First-principles data

We ran PET-MAD-S 1.6+D3(BJ) (machine-learned potential) on Cd5HgS4Te2 [R3] and found that its formation enthalpy is -0.62 eV atom⁻¹.
We ran DFT-PBEsol on chalcopyrite BeSiAs2 [I-42d] and found that its formation enthalpy is -0.20 eV atom⁻¹.
When PNO [P32] is calculated with DFT-HSE06 (remark: doubtful: it includes the strain energy of another functional's geometry), the formation enthalpy is -1.18 eV atom⁻¹. Experiment gives PNO (alloy, I-42d) a formation enthalpy of -371.7 kJ/mol (298 K, high-temperature solution calorimetry in sodium molybdate melt).
We ran DFT-PBEsol on ZnHgBe2Se4 [Cm] and found that its formation enthalpy is -0.54 eV atom⁻¹.
We ran DFT-PBEsol on In2CuAgS2Te2 [C2] and found that its formation enthalpy is -0.31 eV atom⁻¹.
We ran DFT-PBEsol on Bi2EuK3S6 [C2/m] and found that its formation enthalpy is -1.11 eV atom⁻¹.
We ran MS-PBEl on potassium calcium triiodide [R-3] and found that its formation enthalpy is -1.68 eV atom⁻¹.
We ran DFT-HSE06 on PtMo3Nb2Ta2 [Pmmm] and found that its formation enthalpy is -0.33 eV atom⁻¹.
We ran PET-OMat-S (machine-learned potential) on InRu2Ti [Fm-3m] and found that its formation enthalpy is -0.32 eV atom⁻¹.
When SiSbTe3 [R-3] is calculated with optPBE-vdW, the formation enthalpy is -0.12 eV atom⁻¹.
When Zr3Te2Se [R32] is calculated with SevenNet-0 (machine-learned potential), the formation enthalpy is -0.93 eV atom⁻¹.
When NiCoS2 [P-4m2] is calculated with LAK (remark: not the ground state; doubtful: it includes the strain energy of another functional's geometry), the formation enthalpy is -0.36 eV atom⁻¹.
We ran BEEF-vdW on InMgLi2 [Fm-3m] and found that its formation enthalpy is -0.22 eV atom⁻¹.
We ran DFT-r2SCAN on GaBNP [Pmc21] and found that its formation enthalpy is -0.39 eV atom⁻¹.
We ran r2SCAN+rVV10 on PbSnSeTe [P63mc] and found that its formation enthalpy is -0.28 eV atom⁻¹.
We ran DFT-HSE06 on ThHfCl8 [I-4m2] and found that its formation enthalpy is -2.08 eV atom⁻¹.
When WAl [P4/nmm] is calculated with RPA@r2SCAN (remark: doubtful: it includes the strain energy of another functional's geometry), the formation enthalpy is -0.09 eV atom⁻¹.
We ran DFT-r2SCAN on Hg3MgTe4 [R3m] and found that its formation enthalpy is -0.41 eV atom⁻¹.
When SnAgPd2 [Fm-3m] is calculated with LAK, the formation enthalpy is -0.31 eV atom⁻¹.
We ran DFT-r2SCAN on WCr3Si8 [C222] and found that its formation enthalpy is -0.18 eV atom⁻¹.
When Zn2MnBa2As2O2 [I4/mmm] is calculated with DFT-HSE06, the formation enthalpy is -1.49 eV atom⁻¹.
We ran DFT-r2SCAN on LaBa3C4 [I4/mmm] (remark: doubtful: a missing or small moment may come from starting with too little spin, or none) and found that its formation enthalpy is 1.02 eV atom⁻¹.
When Ba2N2H [C2/c] is calculated with r2SCAN+SOC, the formation enthalpy is -0.68 eV atom⁻¹.
We ran DFT-HSE06 on CuLa2Si3 [P-6m2] (remark: doubtful: it includes the strain energy of another functional's geometry) and found that its formation enthalpy is -0.72 eV atom⁻¹.